Computed values

We ran HSE06 on RbCuMnBr6 (C2) and found that its theoretical minimum direct band gap is 1.40 eV. When Ba2InGaO5 (Cmc21, no. 36) is calculated with HSE06, the theoretical minimum direct band gap is 3.75 eV and the theoretical band-gap energy (incl. SOC) is 3.71 eV. When YSbO3 (R3m) is calculated with HSE06, the theoretical minimum direct band gap is 4.90 eV, the theoretical band-gap energy (incl. SOC) is 4.75 eV and the theoretical spin-orbit-corrected direct band-gap energy is 4.89 eV. We ran r2SCAN on KSbO3 (Pn-3) and found that its theoretical minimum direct band gap is 2.81 eV and its theoretical band-gap energy (incl. SOC) is 2.82 eV. When Li2PbCdO4 (I-42m, no. 121) is calculated with r2SCAN, the theoretical minimum direct band gap is 1.19 eV and the theoretical band-gap energy (incl. SOC) is 1.13 eV. When AgMgGaF6 (P-31c) is calculated with HSE06, the theoretical minimum direct band gap is 4.56 eV and the theoretical band-gap energy (incl. SOC) is 4.47 eV. We ran r2SCAN on NaAuC2 (P4/mmm) and found that its theoretical minimum direct band gap is 1.38 eV and its theoretical band-gap energy (incl. SOC) is 1.18 eV. We ran HSE06 on AcCoOsO6 (P312, no. 149) and found that its theoretical minimum direct band gap is 1.22 eV. When Na2In2Te3S (C2, no. 5) is calculated with HSE06, the theoretical minimum direct band gap is 2.24 eV, the theoretical band-gap energy (incl. SOC) is 2.09 eV and the theoretical spin-orbit-corrected direct band-gap energy is 2.09 eV. When CaLuIO6 (P-31c, no. 163) is calculated with HSE06, the theoretical minimum direct band gap is 4.66 eV, the theoretical band-gap energy (incl. SOC) is 4.57 eV and the theoretical spin-orbit-corrected direct band-gap energy is 4.65 eV. We ran HSE06 on Y2SbH3 (C2/m, no. 12) and found that its theoretical minimum direct band gap is 0.84 eV, its theoretical band-gap energy (incl. SOC) is 0.53 eV and its theoretical spin-orbit-corrected direct band-gap energy is 0.80 eV. When Na2CaFeCl6 (P1, no. 1) is calculated with HSE06, the theoretical minimum direct band gap is 4.02 eV. We ran r2SCAN+rVV10 on Bi2O2IBr (P4mm) and found that its theoretical minimum direct band gap is 2.32 eV and its theoretical band-gap energy (incl. SOC) is 1.43 eV. As measured, Bi2O2IBr (alloy, P4/nmm) has a band gap of 1.81 eV (diffuse-reflectance absorption edge). When Sr2YMnS5 (Cmc21, no. 36) is calculated with HSE06, the theoretical minimum direct band gap is 0.94 eV. We ran HSE06 on NaCu6InO8 (Pm-3, no. 200) and found that its theoretical minimum direct band gap is 2.78 eV. We ran HSE06 on UGeCl6 (R-3, no. 148) and found that its theoretical minimum direct band gap is 2.68 eV.